DFT results

HSE predicts that the (100) facet of Ag2S [P212121, #19] (film thickness 8.8 Å) has a theoretical smallest direct gap of 2.373 eV. Measurements on bulk Ag2S (P21/c) find a band gap of 0.92 eV. r²SCAN predicts that the (11-20) surface of SrMg2H6 [P-31m] (10.2 Å film) (remark: doubtful: the cells may differ in a second way, such as a distortion that only some of them made, so their differences needn't come from the stated change) has a theoretical smallest direct gap of 3.348 eV. HSE predicts that the (001) facet of CsAuSe2S [C2/c, #15] (film thickness 10.6 Å) has a theoretical smallest direct gap of 2.676 eV. GW (G₀W₀@r2SCAN) gives K2MgSnTe4 [I-42m] a theoretical smallest direct gap of 2.414 eV. WC predicts that powellite (CaMoO4) has a theoretical smallest direct gap of 3.384 eV. In experiments on CaMoO4 (I41/a), the band gap is 3.79 eV (tetragonal scheelite, powder, UV-vis diffuse reflectance). HSEsol gives the (100) facet of YSeF [P4/nmm, #129] (film thickness 11.5 Å) a theoretical smallest direct gap of 2.370 eV. HSE03 predicts that the (100) facet of CsSbF4 [C2, #5] (film thickness 11.3 Å) has a theoretical smallest direct gap of 5.497 eV. HSE gives the (001) facet of InTaO4 [C2/m, #12] (film thickness 13.2 Å) a theoretical smallest direct gap of 4.448 eV.